{"compound": "TiNi₄Au", "space_group": "F4̄3m", "system": "Hᵢ (q = 0), 24-atom simulation cell", "method": "r²SCAN+rVV10", "near-Fermi-level density of states (DOS, window half-width ≈ 0.4 eV) [states/eV per atom]": 0.661}
{"compound": "MgLaPd₂Zn", "space_group": "I4̄m2", "system": "Zn_{Pd} (q = 0), 25-atom simulation cell", "method": "r²SCAN", "near-Fermi-level density of states (DOS, window half-width ≈ 0.4 eV) [states/eV per atom]": 0.500}
{"compound": "Ge₅Si₂", "space_group": "R3m", "system": "Va_{Ge} (q = 0) (site 1 of 10), Si-rich limit, 42-atom supercell", "method": "PBEsol", "remark": "doubtful", "formation enthalpy [eV]": 2.2}
{"compound": "LaYRh₂Ge₄", "space_group": "C2/m", "system": "Sn_{Ge} (site 2 of 3), on 1 of 16 sublattice sites", "method": "r²SCAN", "substitution energy E_sub [eV]": 0.5}
{"compound": "Hf₂IrAl₃", "space_group": "P6₃/mmc", "method": "PBEsol", "near-Fermi-level density of states (DOS, window half-width ≈ 0.4 eV) [states/eV per atom]": 0.822}
{"compound": "akimotoite (MgSiO₃)", "system": "Pb_{Si}, on 1 of 8 sublattice sites", "method": "r²SCAN0", "calculated largest spacing between adjacent energy levels near the Fermi level [eV]": 6.513, "calculated HOMO-LUMO energy gap ΔEHL [eV]": 6.513, "measured": "undoped MgSiO3 (enstatite, Pbca): band gap = 8.8 eV (300 K, normal-incidence specular reflectance)"}
{"compound": "BaIn₂Ga₂", "space_group": "I4/mmm", "method": "PBEsol", "near-Fermi-level density of states (DOS, window half-width ≈ 0.2 eV) [states/eV per atom]": 0.245}
{"compound": "Sc₃Ir₂Ni", "space_group": "P3̄m1", "system": "Ru_{Ir} (site 2 of 3), on 1 of 12 sublattice sites", "method": "r²SCAN+rVV10", "substitution energy E_sub [eV]": 0.7}
{"compound": "ScRh₄Ga₃", "space_group": "Pmmm", "system": "Rh_{Ga} (q = 0) (next to 4 Ga, 8 Rh and 2 Sc), 32-atom supercell, referenced to the pure elements", "method": "r²SCAN+SOC", "remark": "doubtful: it includes the strain energy of another functional's geometry", "formation enthalpy [eV]": 1.6}
{"compound": "TaCo₂In", "space_group": "Fm3̄m", "system": "(110) face, 4.3 Å thick layer", "method": "PBEsol", "electron work function [eV]": 4.4}
{"compound": "Y2ZnGeN4", "space_group": "Pm", "system": "As substituting for N (next to 2 Ge), 1 in 16", "method": "HSE06", "remark": "doubtful: it includes the strain energy of another functional's geometry", "substitution energy E_sub [eV]": -1.7}
{"compound": "D022 VPt₃", "system": "Ir_{V}, x_Ir = 12.5%", "method": "PBEsol", "near-Fermi-level density of states (DOS, window half-width ≈ 0.4 eV) [states/eV per atom]": 0.924, "DOS spin polarization near EF [%]": 14.90, "cell spin magnetic moment [μB]": 3.288, "maximum atom-resolved spin moment [μB]": 0.856}
{"compound": "CaZn₂GaSi", "space_group": "I4̄m2", "system": "(100) face, 4.0 Å thick layer", "method": "mBEEF", "electron work function [eV]": 4.3}
{"compound": "LaPd7As2", "space_group": "I4/mmm", "system": "(100) surface, 4.1 Å film", "method": "r²SCAN", "average nearest-neighbor distance [Å]": 2.546, "film thickness measured between the outermost atomic centers [Å]": 2.753, "minimum distance between any two atoms [Å]": 2.445}
{"compound": "CuSn₂", "space_group": "Fm3̄m", "method": "PET-OMat-S (machine-learned potential)", "isotropic aggregate VP [km/s]": 3.461, "aggregate shear-wave velocity VS [km/s]": 1.494, "θD^el [K]": 177.0}
{"compound": "SrCa₂Te₃", "space_group": "Immm", "system": "(010) face, 16.1 Å thick layer", "method": "r²SCAN+D3(BJ)-ATM", "E_vac − E_CBM [eV]": 2.7}
{"compound": "Hf₄Nb₂Al₃C₃", "space_group": "C2/c", "method": "SCAN+rVV10", "near-Fermi-level density of states (DOS, window half-width ≈ 0.4 eV) [states/eV per atom]": 0.334}
{"compound": "Cs₃RbOBr₂", "space_group": "Immm", "method": "HSE06", "ρ [g/cm^3]": 3.722, "average nearest-neighbor distance [Å]": 3.078, "unit-cell parameter a [Å]": 5.583, "lattice parameter b [Å]": 5.786, "lattice constant c [Å]": 18.23, "avg. NN distance (Rb) [Å]": 2.791}
{"compound": "La₄Ni₃CO₇", "space_group": "Cmme", "system": "short dopant–dopant distance", "method": "PBEsol+DMFT", "largest local d moment surviving at long times in the paramagnet [μB]": 0.655, "largest instantaneous d-electron local moment [μB]": 1.126}
{"compound": "Nb₃TeI₇", "space_group": "P3m1", "system": "atomically thin sheet, 3L", "method": "r²SCAN+D3(BJ)", "average nearest-neighbor distance [Å]": 2.812, "z_max − z_min of the atomic positions [Å]": 17.91, "mean interlayer distance [Å]": 6.985}
{"compound": "Ga₃P₂As", "space_group": "P6₃mc", "system": "Hg_{Ga} (next to 1 As and 3 P), on 1 of 24 sublattice sites", "method": "LDA", "remark": "doubtful", "cell spin magnetic moment [μB]": 0.000, "maximum atom-resolved spin moment [μB]": 0.000}
{"compound": "ordered Ge₀.₁₂₅Si₀.₈₇₅", "space_group": "R3m", "system": "Va_{Si} (q = 0) (site 7 of 14), Ge-rich limit, 48-atom supercell", "method": "MS-PBEl", "remark": "doubtful: it includes the strain energy of another functional's geometry", "formation enthalpy [eV]": 3.2}
{"compound": "Mg₅ZnO₆", "space_group": "R32, No. 155", "system": "substitutional B impurity at the Zn site, 1/4 substitution", "method": "HSE06", "calculated largest spacing between adjacent energy levels near the Fermi level [eV]": 4.321, "calculated HOMO-LUMO energy gap ΔEHL [eV]": 0.000}
{"compound": "Bi₃InSe₆", "space_group": "Cm", "system": "Ge_{Bi} (site 1 of 3), on 1 of 9 sublattice sites", "method": "PBEsol", "remark": "doubtful: the moment doesn't fit the electron count, so bands are partly filled on this k-mesh", "calculated largest spacing between adjacent energy levels near the Fermi level [eV]": 0.281, "calculated HOMO-LUMO energy gap ΔEHL [eV]": 0.000, "measured": "Bi1.5In0.5Se3 (alloy, R-3m): band gap = 0.6 eV (film, optical)"}